Computed values

Q: What does HSE06 hybrid DFT give for β-LiAl in Fd-3m?
A: The unit-cell parameter a is 6.328 Å.
Experimentally, LiAl (Fd-3m) has a = 6.367 Å (NaTl type, 300 K).

Task: estimate the AM05 result for tetragonal Pt2Si.
Answer: unit-cell parameter a 3.926 Å and lattice parameter c 5.919 Å
Experimentally, it has a = 3.93, c = 5.91 Å (tetragonal).

Task: estimate the HSEsol result for Co2Al5 in P63/mmc.
Answer: unit-cell parameter a 7.542 Å and lattice parameter c 7.472 Å
When it is measured, a = 7.671, c = 7.62 Å (hexagonal).

Q: What does LAK give for AgIO3 in Pca21?
A: The unit-cell parameter a is 15.285 Å, the b lattice parameter is 7.658 Å and the lattice parameter c is 5.667 Å.
In the lab, it shows a = 15.17, b = 7.265, c = 5.786 Å (diffraction, on the paper's own axes).

Task: estimate the r²SCAN+D4 result for ScCl3 in R-3.
Answer: unit-cell parameter a 6.372 Å and lattice parameter c 17.803 Å
Experiment gives it a = 6.39, c = 17.82 Å (DO5).

Task: estimate the PBE+D3 result for double perovskite Sr2YTaO6.
Answer: unit-cell parameter a 5.802 Å, b lattice parameter 5.890 Å, lattice parameter c 10.067 Å and β 125.00 degrees

Task: estimate the RPBE result for Cu3Au-type ScPt3.
Answer: unit-cell parameter a 4.033 Å
Measurements on it find a = 3.954 Å (Cu3Au type).

Task: estimate the GGA-PBE result for tetragonal TlS in I4/mcm.
Answer: unit-cell parameter a 7.999 Å and lattice parameter c 6.971 Å
Experimentally, it has a = 7.77, c = 6.79 Å (TlSe type, normal conditions).

Task: estimate the vdW-DF3-opt2 result for monoclinic K3Nb2AsSe11 in Cc.
Answer: unit-cell parameter a 14.843 Å, b lattice parameter 12.828 Å, lattice parameter c 9.858 Å and β 100.14 degrees

Task: estimate the RPBE result for rhombohedral AgBiP2Se6 in R-3 (remark: it relaxed far from the starting structure).
Answer: unit-cell parameter a 6.881 Å and lattice parameter c 52.721 Å
Measurements on it find a = 6.644, c = 39.636 Å (powder X-ray diffraction).

Q: What does GGA-PBE give for B2 ScAl in Pm-3m?
A: The unit-cell parameter a is 3.379 Å.
Experiment gives it a = 3.45 Å (CsCl type, 298 K).

Q: What does vdW-DF2 give for B1 RbH?
A: The unit-cell parameter a is 6.035 Å.
When it is measured, a = 6.05 Å (powder, 300 K).

Q: What does vdW-DF3-opt2 give for tetragonal Li2PbGeS4 in I-42m?
A: The unit-cell parameter a is 6.512 Å and the lattice parameter c is 7.804 Å.
When it is measured, a = 6.522, c = 7.76 Å.

Q: What does GGA-PBE give for stannite Cu2CdSnSe4 in I-42m?
A: The unit-cell parameter a is 5.916 Å and the lattice parameter c is 11.601 Å.
Experimentally, it has a = 5.819 Å (tetragonal).

Task: estimate the PBE+D3 result for U3Si in I4/mcm.
Answer: unit-cell parameter a 5.914 Å and lattice parameter c 8.431 Å
As measured, it has a = 6.029, c = 8.687 Å (D0c type).

Task: estimate the PBE0 result for CoP3 in Im-3.
Answer: unit-cell parameter a 7.655 Å
When it is measured, a = 7.707 Å.